First-principles data

According to DFT (PBEsol), marcasite FeS2 (space group Pnnm) (-1.5% uniaxial strain along [001]) has an a of 4.397 Å, a unit-cell edge length b of 5.345 Å, a length of lattice vector c of 3.296 Å, a density of 5.143 g/cm³, a mean NN distance of 2.196 Å and a shortest Fe–neighbor distance in the first coordination shell of 2.196 Å. Measurements on FeS2 (Pnnm) find a = 4.445, b = 5.425, c = 3.386 Å (diffraction, on the paper's own axes). Measurements on unstrained FeS2 (marcasite, Pnnm) find a density of 4.89 g/cm³. At the DFT (PBEsol) level, TiW₇ (space group Im-3m) shows an a of 6.296 Å, a density of 17.76 g/cm³ and a mean NN distance of 2.726 Å. According to DFT (PBEsol), CsCl-type ruthenium monosilicide (space group Pm-3m) has an a of 2.910 Å, a density of 8.701 g/cm³ and a mean NN distance of 2.520 Å. In experiments on it, a = 2.909 Å (CsCl type) and the density is 8.5 g/cm³ (β, B2). At the DFT (PBEsol) level, wurtzite magnesium telluride shows an a of 4.561 Å, a length of lattice vector c of 7.413 Å, a density of 3.778 g/cm³ and a mean NN distance of 2.787 Å. Experiment gives it a = 4.52, c = 7.33 Å (wurtzite) and a density of 3.86 g/cm³ (wurtzite, calculated density).